{"formula": "YAg2Al2", "sg": "I4/mmm, #139", "xc": "DFT-LDA", "density of states within about 0.2 eV of the Fermi energy [states/eV per atom]": 0.526}
{"formula": "Ti8Fe6IrRh", "sg": "I4/mmm, #139", "xc": "r2SCAN meta-GGA", "remark": "doubtful", "density of states within about 0.4 eV of the Fermi energy [states/eV per atom]": 0.560, "near-EF spin polarization [%]": 17.21, "G_Hill [GPa]": 82.69, "VRH Young's modulus [GPa]": 202.9, "single-crystal elastic constant C11 [GPa]": 236.0, "single-crystal elastic constant C12 [GPa]": 83.16}
{"formula": "zinc-blende cadmium telluride", "sg": "F-43m, #216", "case": "+3% shear deformation between [001] and [110]", "xc": "GGA-PBEsol", "theoretical minimum direct energy gap [eV]": 0.565, "experimental value": "unstrained CdTe (zincblende, F-43m): band gap 1.4 eV"}
{"formula": "Ca2AlO4", "sg": "I4/mmm", "xc": "RPA@r2SCAN", "E_form [eV/atom]": -2.96}
{"formula": "ilmenite-type zinc metatitanate", "case": "-0.5% uniaxial strain parallel to [0001]", "xc": "HSE06 hybrid DFT", "lattice parameter a [Å]": 5.078, "lattice parameter c [Å]": 13.86, "mass density [g/cm³]": 5.189, "mean distance to the closest neighbouring atom [Å]": 1.900, "shortest center-to-vertex distance in the O coordination polyhedron [Å]": 1.867, "longest center-to-vertex distance in the O coordination polyhedron [Å]": 2.241, "experimental value": "unstrained ZnTiO3 (R-3): density 5.12 g/cm³ (298 K); unstrained ZnTiO3 (ecandrewsite (ilmenite type), R-3): a = 5.077, c = 13.92 Å (powder)"}
{"formula": "Nb2Sn", "sg": "I4/mmm, #139", "xc": "PET-MAD-S 1.6 (machine-learned potential)", "minimum optical phonon frequency ω_min at the Γ point (imaginary modes negative) [cm-1]": 150.4}
{"formula": "NbW3S3Se5", "sg": "P3m1, #156", "case": "biaxially strained by +1% in the (0001) plane", "xc": "rev-vdW-DF2", "V/N [Å³/atom]": 20.2}
{"formula": "CuAsN2", "sg": "Fdd2, #43", "case": "I-42d ordering", "xc": "GGA-PBEsol", "V/N [Å³/atom]": 11.1}
{"formula": "ScMnGe", "sg": "P-62m, #189", "xc": "HSE06 hybrid DFT", "E_form [eV/atom]": -0.66}
{"formula": "CeNi", "sg": "Cmcm, #63", "xc": "r2SCAN meta-GGA", "V/N [Å³/atom]": 20.1}
{"formula": "K2MgZrSe3S", "sg": "P1", "xc": "r2SCAN meta-GGA", "V/N [Å³/atom]": 25.5}
{"formula": "Zr3W2", "sg": "I4/mmm, #139", "case": "-0.8% uniaxial strain parallel to [001]", "xc": "r2SCAN meta-GGA", "strain averaged over the two transverse directions [%]": 0.281}
{"formula": "ScGeIO6", "sg": "P312, #149", "case": "fixed ScPbIO6 cell", "xc": "r2SCAN meta-GGA", "average of the 6 shortest interatomic distances from the Ge site [Å]": 2.525}
{"formula": "IF5", "sg": "Cmc21", "xc": "HSE06+D3", "V/N [Å³/atom]": 17.0, "experimental value": "IF5 (C2/c): volume 15.91 Å³/atom (diffraction)"}
{"formula": "Ba3SrGe2O8", "sg": "Amm2, #38", "xc": "DFT-LDA", "remark": "doubtful: it includes the strain energy of another functional's geometry", "E_form [eV/atom]": -2.90}
{"formula": "Cu2CdTiSe2Te2", "sg": "Fmm2", "xc": "r2SCAN meta-GGA", "electron effective mass [m₀]": 0.80}
{"formula": "K2CN2", "sg": "I4/mmm", "xc": "v2-sregTM", "remark": "doubtful", "directional harmonic mean hole mass ⟨1/mh*⟩⁻¹ [m₀]": 6.958}
{"formula": "C18H12Br4", "sg": "P-1, #2", "case": "biaxially strained by +2.4% in the (001) plane", "xc": "rVV10", "remark": "doubtful", "directional harmonic mean hole mass ⟨1/mh*⟩⁻¹ [m₀]": 0.583}
{"formula": "Al2SSe2", "sg": "I41md", "case": "at 1 GPa", "xc": "M06", "theoretical minimum direct energy gap [eV]": 4.192}
{"formula": "CaPd2Sn2", "sg": "I4/mmm, #139", "xc": "PET-OMat-S (machine-learned potential)", "V/N [Å³/atom]": 23.6}
{"formula": "zirconium disulfide", "sg": "R-3m, #166", "xc": "HSEsol", "theoretical energy gap [eV]": 1.48, "experimental value": "ZrS2 (1T octahedral layered, P-3m1): band gap 1.68 eV"}
{"formula": "Ga2Hf2O7", "sg": "C2/m, #12", "xc": "BLYP", "remark": "doubtful: it includes the strain energy of another functional's geometry", "E_form [eV/atom]": -2.67}
{"formula": "W2B", "sg": "I4/mcm", "case": "-2.25% uniaxial strain along [001]", "xc": "MACE-MPA-0 (machine-learned potential)", "E(ε) − E(0) [meV per atom]": 6.856, "applied uniaxial stress (σ > 0 for tension) [GPa]": -8.078}
{"formula": "Cu2GeSTe2", "sg": "Imm2", "xc": "MS-PBEl", "theoretical energy gap [eV]": 0.00}
{"formula": "Ta7Co", "sg": "Im-3m", "xc": "PET-OMat-S (machine-learned potential)", "bulk elastic modulus [GPa]": 190}
{"formula": "MgVSbO6", "sg": "Cm, #8", "xc": "HSE06 hybrid DFT", "remark": "doubtful", "directional harmonic mean hole mass ⟨1/mh*⟩⁻¹ [m₀]": 4.765}
{"formula": "Hf5Si3", "sg": "P63/mcm, #193", "case": "fixed Ti5Si3 cell", "xc": "HSE06 hybrid DFT", "density of states within about 0.4 eV of the Fermi energy [states/eV per atom]": 0.257}
{"formula": "BeCu2GeS4", "sg": "I-4", "xc": "rev-vdW-DF2", "median photon energy of the optical transitions [eV]": 4.576}
{"formula": "In2TeS", "sg": "Ima2, #46", "case": "biaxially strained by +2.4% in the (001) plane", "xc": "HSE06 hybrid DFT", "theoretical minimum direct energy gap [eV]": 0.577}
{"formula": "La5CSe4", "sg": "I4, #79", "xc": "BLYP", "density of states within about 0.2 eV of the Fermi energy [states/eV per atom]": 0.587}
{"formula": "YScPt2", "sg": "P4/mmm, #123", "xc": "LDA (VWN)", "theoretical energy gap [eV]": 0.00}
{"formula": "AgIn3Sb3", "sg": "I4mm, #107", "case": "at 1.5 GPa", "xc": "GGA-PBEsol", "density of states within about 0.2 eV of the Fermi energy [states/eV per atom]": 0.484}